Simulation summary

compound & symmetry & case & functional & remark & volume [Å³ per atom] & experiment \\
\hline
wurtzite ZnSe & - & under uniaxial strain of +1.5% in the [11-20] direction & Stillinger-Weber (force field) & - & 23 & unstrained ZnSe (P63mc): volume 22.39 Å³/atom (diffraction) \\
C5H6N2O4 & P-1 & - & r²SCAN+D3(BJ) & - & 9 & volume 9.88 Å³/atom (293 K, diffraction) \\
BaZn2O3 & Immm & - & r²SCAN & - & 13 & - \\
SiO2 & Fd-3m & +3% uniaxial strain along [111] & PBEsol & - & 17 & unstrained SiO2 (Fd-3m): volume 15.04 Å³/atom (diffraction) \\
wurtzite HgTe & P63mc & - & PET-OMat-S+D3(BJ) (machine-learned potential) & - & 35 & HgTe (F-43m): volume 33.50 Å³/atom (diffraction) \\
AgAl3In2Se8 & P-4 & - & PBEsol & - & 26 & - \\
MgSc5Ni3Ag3 & Imm2 & - & PET-OMat-S (machine-learned potential) & - & 18 & - \\
In7P2As3Sb2 & R3m & - & r²SCAN & - & 30 & - \\
CsZnCoH6 & P312 & - & LDA & - & 11 & - \\
Pd2AgCu2In & P-6m2 & at a pressure of 16 GPa & r²SCAN & - & 14 & - \\
Re3Si2Te6 & P-31c & - & r²SCAN & - & 23 & - \\
LaSc3O6 & Imm2 & -0.5% biaxial strain in the (010) plane & PBEsol & - & 12 & - \\
BaCuSi2 & Cmcm & - & PBEsol & - & 20 & - \\
Sr2N & R-3m & - & r²SCAN+D3(BJ) & - & 29 & - \\
ZrCoSi3 & Cmmm & - & PET-OMat-S (machine-learned potential) & - & 15 & - \\
TaMnPd2 & I4/mmm & - & PET-OMat-S (machine-learned potential) & not the ground state & 15 & - \\